1. H2MnPCO6 (C2/m), Si substituting for P, 1 in 4: hybrid DFT (HSE06) computed width of the largest electronic gap close to EF 3.003 eV, computed E_gap (HOMO-LUMO) 0.054 eV, cell spin magnetic moment 19 μB, max. atomic spin moment ms 4.415 μB
2. TiGeO4 (Pmmm), Hf at the Ti position (site 1 of 2), 1 out of 8: HISS computed width of the largest electronic gap close to EF 4.107 eV, computed E_gap (HOMO-LUMO) 4.107 eV
3. K4MnBr6 (R-3c), neutral Mn vacancy, 44-atom cell: DFT (r2SCAN) computed width of the largest electronic gap close to EF 1.777 eV, computed E_gap (HOMO-LUMO) 0.122 eV
4. ZnGePAs (Cc), Te at the P position, 1 out of 8: hybrid DFT (HSE06) computed width of the largest electronic gap close to EF 1.365 eV, computed E_gap (HOMO-LUMO) 0.000 eV
5. CuInSiSe4 (I-4), Ga at the Si position, 1 out of 5: DFT-LDA computed width of the largest electronic gap close to EF 0.916 eV, computed E_gap (HOMO-LUMO) 0.000 eV
6. molybdenum oxytrichloride (MoOCl3) (P21/c), neutral vacancy on the O sublattice, calculated in a cell of 40 atoms: DFT-LDA (remark: doubtful: the moment doesn't fit the electron count, so bands are partly filled on this k-mesh) computed width of the largest electronic gap close to EF 0.410 eV, computed E_gap (HOMO-LUMO) 0.000 eV
7. NaAg3S2 (Fd-3m), Au at the Ag position, 1 out of 12: DFT (r2SCAN) computed width of the largest electronic gap close to EF 1.427 eV, computed E_gap (HOMO-LUMO) 1.427 eV
8. Ga3Al3P5As (P2): hybrid DFT (HSE06) computed width of the largest electronic gap close to EF 2.153 eV, computed E_gap (HOMO-LUMO) 2.153 eV
9. BaHgSnS4 (Ama2), K at the Ba position, 1 out of 4: rev-vdW-DF2 computed width of the largest electronic gap close to EF 1.872 eV, computed E_gap (HOMO-LUMO) 0.000 eV [measured: undoped BaHgSnS4 (Ama2): band gap 2.77 eV (powder)]
10. Hf3S2Se3Te (Cm): HSE06+D3(BJ) computed width of the largest electronic gap close to EF 0.687 eV, computed E_gap (HOMO-LUMO) 0.687 eV
11. In4Al4As3Sb5 (Cm), neutral Cu interstitial, 32-atom cell: HLE16 computed width of the largest electronic gap close to EF 0.205 eV, computed E_gap (HOMO-LUMO) 0.000 eV
12. Mg3VO4 (Pm-3m), neutral vacancy on the O sublattice (next to 6 Mg), calculated in a cell of 32 atoms: DFT (PBEsol) computed width of the largest electronic gap close to EF 1.194 eV, computed E_gap (HOMO-LUMO) 1.194 eV
13. Ga4B4P5TeSb2 (P1), intermediate pair configuration: OFR2 computed width of the largest electronic gap close to EF 0.530 eV, computed E_gap (HOMO-LUMO) 0.000 eV
14. Ag3TeSe3Br (R3m): HSEsol computed width of the largest electronic gap close to EF 1.719 eV, computed E_gap (HOMO-LUMO) 1.719 eV
15. B4PAs2Sb (Cm), neutral vacancy on the B sublattice (next to 1 As, 2 P and 1 Sb), calculated in a cell of 48 atoms: DFT (r2SCAN) computed width of the largest electronic gap close to EF 0.526 eV, computed E_gap (HOMO-LUMO) 0.000 eV
16. ordered MoS0.5Se1.5 (P3m1), As at the Se position (site 2 of 3), 8.33% As doping: GFN1-xTB (tight binding) (remark: doubtful: it relaxed to a cell whose proportions differ from the given one's by over 8%) computed width of the largest electronic gap close to EF 0.602 eV, computed E_gap (HOMO-LUMO) 0.000 eV
17. Ga4Al3As7 (C2), neutral interstitial O, calculated in a cell of 28 atoms: hybrid DFT (HSE06) computed width of the largest electronic gap close to EF 1.753 eV, computed E_gap (HOMO-LUMO) 1.753 eV
18. barium orthotitanate (Ba2TiO4) (P21/c), Fe at the Ti position, 1 out of 4: DFT (PBEsol) computed width of the largest electronic gap close to EF 0.742 eV, computed E_gap (HOMO-LUMO) 0.742 eV
19. CuPN2 (I-42d), Cl substituting for N, 1 in 16: r²SCAN0 computed width of the largest electronic gap close to EF 2.808 eV, computed E_gap (HOMO-LUMO) 2.808 eV
20. ordered Ga0.75Al0.25Se0.625S0.375 (P3m1), P at the S position (site 2 of 3), 1 out of 9: DFT (r2SCAN) computed width of the largest electronic gap close to EF 0.619 eV, computed E_gap (HOMO-LUMO) 0.268 eV
21. Sc2Sb2Se3Te3, Pb substituting for Sb (3-fold site) in a sheet, 25% Pb: DFT (r2SCAN) computed width of the largest electronic gap close to EF 0.532 eV, computed E_gap (HOMO-LUMO) 0.000 eV
22. BaCu2O2 (I41/amd), Sc substituting for Ba, 1 in 6: SOGGA11 computed width of the largest electronic gap close to EF 0.806 eV, computed E_gap (HOMO-LUMO) 0.000 eV
23. ordered In0.4Ga0.4Al0.2N (Cm), neutral Ga interstitial, calculated in a cell of 30 atoms: vdW-DF-cx computed width of the largest electronic gap close to EF 0.582 eV, computed E_gap (HOMO-LUMO) 0.000 eV
24. LiBa4Ta3O12 (Im-3m), neutral vacancy on the Ta sublattice, calculated in a cell of 40 atoms: hybrid DFT (HSE06) (remark: doubtful) computed width of the largest electronic gap close to EF 1.690 eV